Simulation summary

| Formula | Symmetry | System | experimental value | Method | Remark | Result |
|---|---|---|---|---|---|---|
| spinel magnesium orthosilicate | - | uniaxial strain ∥ [111]: +3% | unstrained Mg2SiO4 (Fd-3m): highest zone-centre phonon = 834 cm⁻¹ (Raman) | r²SCAN | without LO-TO splitting | highest Γ-point phonon frequency 824 cm-1 |
| copper gallium sulfide | No. 9 | - | - | r²SCAN | doubtful: two programs disagree under PBEsol | mean NN distance 2.294 Å; average distance from the Cu site to its 2 nearest neighbors 2.294 Å |
| thallium(I) arsenate | No. 173 | - | - | MACE-MPA-0 (machine-learned potential) | - | mean atomic volume 24.5 Å³ per atom |
| ordered Hf₀.₅Ti₀.₅Ni₃ | No. 65 | - | - | HSE06 | - | softest optical mode frequency at q = 0 (negative if unstable) 104.9 cm-1 |
| La₂NiZn | No. 38 | at 6 GPa | - | PBEsol | - | first-shell Ni bond distance (max.) 3.001 Å; relative change in volume ΔV/V0 -11.75 % |
| In₂Ga₃P₃Se₃ | No. 25 | - | - | PBEsol | - | softest optical mode frequency at q = 0 (negative if unstable) 16.54 cm-1 |
| B19 VPt | Pmma | +1.6% uniaxial strain along [010] | - | r2SCAN+SOC | - | N(E) within ~0.2 eV of EF 0.967 states/eV per atom; Fermi-surface average of vF 3.063 10⁵ m/s; total energy per atom referenced to zero strain 5.057 meV atom⁻¹; σ_uniaxial (tensile > 0) 7.147 GPa |
| Au2In2Sb | P-3m1 | -4.5% uniaxial strain along [11-20] | - | r²SCAN | - | softest optical mode frequency at q = 0 (negative if unstable) 47.85 cm-1 |
| hcp silver | - | shear strain of +2.25% between the [0001] and [112̄0] directions | - | PET-OMat-S (machine-learned potential) | - | total energy per atom referenced to zero strain 0.671 meV atom⁻¹; shear stress component 0.496 GPa |
| Sc₅Ir | No. 12 | - | - | PET-MAD-S 1.6 (machine-learned potential) | - | softest optical mode frequency at q = 0 (negative if unstable) 95.47 cm-1 |
| Mg2Co3Ga | R-3m | - | - | SevenNet-l3i5 (machine-learned potential) | - | E_form -0.14 eV per atom |
| SbSeS | No. 8 | - | - | B3LYP+SOC | - | theoretical band gap 1.78 eV |